Simulation summary

| formula | space group | case | method | remark | EA [eV] | experiment |
|---|---|---|---|---|---|---|
| monoclinic In2O3 | C2/m | (100) surface plane, film thickness 5.8 Å | r2SCAN | - | 5.2 | In2O3 (Ia-3): electron affinity = 4.5 eV |
| LiOH | - | 2D form | PBE | - | 1.2 | - |
| tetragonal HfO2 | - | (100) surface plane, film thickness 7.1 Å | LDA | - | 2.4 | HfO2 (phase not stated): electron affinity = 2.5 eV |
| monoclinic In3Se2S | Cm | 2D form, layer count 2 | rev-vdW-DF2 | doubtful | 5.1 | - |
| trigonal MgZnSSe | P3m1 | (11-20) surface plane, film thickness 7.9 Å | PBEsol | - | 3.5 | - |
| monoclinic InSe | - | 2D form, layer count 3 | HSE06@PBE | - | 3.9 | InSe (layered, R3m): electron affinity = 4.45 eV (few layers) |
| orthorhombic MgZn2O3 | Cmc2_1 | (100) surface plane, film thickness 14.6 Å | WC | - | 4.5 | - |
| rhombohedral Ga2Al2SbAs3 | R3m | (11-20) surface plane, film thickness 6.2 Å | LDA | - | 4.9 | - |
| 2H-ZnSe | - | (10-10) surface plane, film thickness 10.4 Å | r2SCAN | - | 3.7 | ZnSe (cubic, F-43m): electron affinity = 4.09 eV |
| rhombohedral MoSeTe | R3m | 2D form, 1 ML | LDA | doubtful | 4.2 | - |
| orthorhombic Si3GeSn2 | Imm2 | (100) surface plane, 8.2 Å thick hydrogen-passivated film | PBE | - | 3.5 | - |
| alpha-GeSe | - | 2D form, layer count 3 | LDA | - | 3.8 | GeSe (Pnma): electron affinity = 4.27 eV (ionisation energy less the band gap) |